{"formula": "CaVSi2O7", "sg": "#63", "xc": "PBE+U", "highest spin magnetic moment among all atomic sites [Bohr magnetons]": 1.060}
{"formula": "hcp rhodium", "case": "under uniaxial strain of +0.8% in the [11-20] direction", "experiment": "unstrained Rh (Fm-3m): volume = 13.75 Å³/atom (diffraction)", "xc": "DFT-PBEsol", "volume [Å^3/atom]": 13.7}
{"formula": "In5GaN6", "sg": "#156", "case": "under uniaxial strain of -2% in the [11-20] direction", "xc": "DFT-HSE06", "theoretical lowest direct bandgap [eV]": 0.799}
{"formula": "W3Cr2Si3", "sg": "#63", "xc": "DFT-PBE", "ΔEf [eV atom⁻¹]": -0.01}